First-principles data

Formula  Space group  Case  Method  Remark  Net moment [μB/atom]  measured
Na2Rh  Fm-3m  at 2 GPa  TASK  doubtful: the run may have ended in a false, metastable or unconverged electronic or spin state  0.00  -
ZrCo2As2 (zirconium cobalt arsenide)  I4/mmm  same cell size and shape as ZrCo2P2  DFT (LDA)  -  0.21  -
NbPt2Ni intermetallic  C2/m  -  DFT-HSE06  -  0.26  -
Hf2VSe4Te2  P3m1  -  MGGAC  -  0.14  -
V3MoSe2Te6  P3m1  -  DFT-HSE06  -  0.26  -
KLa2FeO6 (potassium lanthanum iron oxide)  R-3  -  PBEsol+SOC  -  0.30  -
CaMnF6 (calcium manganese fluoride)  R-3m  -  N12  -  0.38  -
Sr2LuFeO6 (strontium lutetium iron oxide)  Fm-3m  -  HSEsol  not the ground state  0.30  -
Co2NiRu5 intermetallic  I4/mmm  -  DFT-PBEsol  -  0.15  -
BaOsRuO6 (barium osmium ruthenium oxide)  P312  -  DFT-r2SCAN  doubtful  0.00  -
Pr2Zr2O5S2  I4/mmm  -  PBEsol+SOC  -  0.36  -
TiWS2Te2  P-6m2  +2% uniaxial strain along [11-20]  optPBE-vdW  doubtful: the cells may be in different spin or electronic states, so their differences needn't come from the stated change  0.02  -
CrGe4 (chromium germanide)  Im-3m  -  DFT-PBEsol  -  0.31  -
Ca2MnO3 (calcium manganese oxide)  Immm  -  DFT-PBEsol  -  0.51  -
KCoO2 (potassium cobalt oxide)  P4/nmm  -2% (001) biaxial strain  LDA+U  not the ground state  1.00  -
Eu2FeH6  Fm-3m  -0.5% biaxial strain in the (001) plane  PBEsol+SOC  -  1.55  -
FeNi3 intermetallic  I4/mmm  -  DFT-HSE06  -  1.41  FeNi3 (Pm-3m): saturation moment per atom = 1.183 μB (magnetic induction)
CoNi5  P4/mmm  -0.8% uniaxial strain along [110]  r2SCAN+rVV10  -  0.93  -
MnCrB2 (manganese chromium boride)  Amm2  same cell size and shape as WCrB2  OFR2  -  0.71  -
Ni2AgSb (nickel silver antimonide)  Fm-3m  same cell size and shape as Ni2CuSb  SCAN  -  0.00  -
PdNiF6 (palladium nickel fluoride)  R-3  applied [0001]–[11-20] shear of +1.5%  DFT-r2SCAN  -  0.25  unstrained PdNiF6 (LiSbF6 type, R-3): saturation moment per atom = 0.177 μB (4.2 K, magnetization vs 1/H)
L10 FePt  P4/mmm  at 12 GPa  SCAN  -  1.72  FePt (P4/mmm) at ambient pressure: net moment = 1.7 μB/atom
Co4N  Pm-3m  -  r2SCAN+SOC  -  1.34  -
CrGa2Se4  P-3m1  on the lattice of CrGa2S4  r2SCAN+rVV10  -  0.53  -